According to PET-OMAD-S (machine-learned potential), dolomite CaMgC₂O₆ [No. 148] (at 8 gigapascals) has a V/N of 9.9 A^3/atom. Measurements on CaMgC2O6 (R-3) at ambient pressure find a volume of 10.67 Å³/atom (297 K, diffraction).